[GFN1-xTB (tight binding)] rock salt GaN, biaxial ε_∥ = -1.5%, (001) plane: wavenumber of the lowest-lying optical phonon at the Brillouin zone centre (negative if imaginary) = -67.68 cm^-1
[PBE] NaCl-type PSc: volume per atom = 18.8 Å³ per atom; vs expt.: volume = 18.74 Å³/atom (diffraction)
[LDA] AgPbAlAs2 in Pmmm: crystallographic density D_x = 6.267 g/cm^3, mean nearest-neighbor separation = 2.648 angstrom, lattice constant a = 3.687 angstrom, length of lattice vector b = 4.865 angstrom, lattice parameter c = 7.267 angstrom, average Ag-site bond length (4 nearest neighbors) = 2.674 angstrom
[PBE] In2GaAl3P6 in P3m1: crystallographic density D_x = 3.462 g/cm^3, mean nearest-neighbor separation = 2.414 angstrom, lattice constant a = 3.987 angstrom, lattice parameter c = 19.73 angstrom, average P-site bond length (4 nearest neighbors) = 2.451 angstrom
[SevenNet-0 (machine-learned potential)] In2NP in R3m, no. 160: ΔE_f = 0.11 eV atom⁻¹
[PBEsol] InN3Sc2 in C2/m, no. 12: shortest In–neighbor distance in the first coordination shell = 2.290 angstrom, maximum distance from In to its first-shell neighbors = 2.320 angstrom
[PBEsol] W3NbSi8 in C2/m: ΔE_f = -0.48 eV atom⁻¹
[PBE] AlBi2FeO6 in R-3, no. 148, biaxial ε_∥ = +1%, (0001) plane: largest atomic spin magnetic moment = 3.977 μ_B, E_strain = 2.100 meV atom⁻¹, mean biaxial stress (tension positive) = 3.111 GPa
[PBE+U] Mn3Na2O10Y2 in I4/mmm, no. 139: lattice constant a = 3.739 angstrom, lattice parameter c = 27.93 angstrom
[PBE] GaP in R-3m, no. 166, under 12 GPa pressure: hole effective mass (harmonic mean over directions) = 0.253 m₀; vs expt.: GaP (F-43m) at ambient pressure: hole mass = 0.6 m_e (weighted average)
[PBE] delta-Al3Ni2, +1.6% strain along the [0001] axis, no transverse cell relaxation: mean nearest-neighbor separation = 2.462 angstrom, shortest Ni–neighbor distance in the first coordination shell = 2.446 angstrom, maximum distance from Ni to its first-shell neighbors = 2.756 angstrom
[PET-OMAD-S (machine-learned potential)] Sn4S3Se4Te in P3m1 (remark: doubtful: it includes the strain energy of another functional's geometry): ΔE_f = -0.14 eV atom⁻¹
[PBEsol+D3] BO4Sb in P6422, no. 181: wavenumber of the lowest-lying optical phonon at the Brillouin zone centre (negative if imaginary) = -164.3 cm^-1
[PBEsol] PbGe2Te3 in P-3m1 (remark: without LO-TO splitting): highest Γ-point phonon frequency = 159 cm^-1
[r²SCAN] N2OTi2 in Cmc21, no. 36: ΔE_f = -2.04 eV atom⁻¹
[mBJ] CoRh2O4 in Fd-3m: largest atomic spin magnetic moment = 2.744 μ_B; vs expt.: ordered moment = 3.11 μB (for Co, at 4 K, by neutron diffraction, on a powder)